delafossite AgInO2 (R-3m), (11-20) facet, 9.9 Å thick film by PBEsol -> ionization potential 5.12 eV
Bi2FeO6Sc (R3) by SCAN (remark: doubtful: it includes the strain energy of another functional's geometry) -> energy of formation -2.01 eV per atom
WMoN2 (P63/mmc) by PET-OMat-S (machine-learned potential) -> volume 10.2 Å³ per atom
In5N2P3 (Cm) by PBEsol -> density of states within about 0.4 eV of the Fermi level 0.102 states/eV per atom
Bi4Sb2Te9 (C2/m), sheet, 2L by PBE+D3(BJ) -> electron affinity 4.38 eV
hexagonal diamond Sn, (0001) facet, H-terminated 7.6 Å slab by PBEsol -> electron affinity 4.43 eV
MoMn (Cmmm), (010) surface, 6.4 Å film by PBEsol (remark: doubtful) -> net moment 0.59 μB per atom
In8SeS7 (Cm) by PET-MAD-S 1.6 (machine-learned potential) -> bulk modulus 31 GPa
GeO6SiSn (P1), neutral point defect H(i), relative to the pure elements, supercell of 27 atoms by PBEsol+D3(BJ) (remark: doubtful: it includes the strain energy of another functional's geometry) -> defect formation energy 0.35 eV
O4SbSc (I-4), point defect F(O), with 6.25% fluorine by revPBE -> net spin moment of the cell 1 μB, largest spin moment on one atom 0.308 μB
Co, (111) film, approx. thickness 8 Å, Ru instead of the outermost Co by PBE+rVV10L -> calculated band gap 0.00 eV
As2Fe2Sr (I4/mmm) by r2SCAN -> density of states within about 0.2 eV of the Fermi level 0.533 states/eV per atom
Al2In2N3P (Cm), (010) facet, 7.0 Å thick film by MACE-MPA-0+D3(BJ) (machine-learned potential) -> surface energy 1.32 J/m²
Nb2Mo3 (C2/m) by MACE-MPA-0 (machine-learned potential) -> lowest optical phonon at the zone centre (negative if imaginary) 151.1 cm⁻¹
NiWO4 (P2/c) by r2SCAN (remark: not the ground state) -> largest spin moment on one atom 1.645 μB [experiment: ordered moment = 2.25 μB (single crystal, for Ni, single-crystal neutron diffraction)]
SnGe (P-3m1), neutral Sn vacancy (next to 4 Ge), 32-atom cell by r2SCAN -> density of states within about 0.4 eV of the Fermi level 0.159 states/eV per atom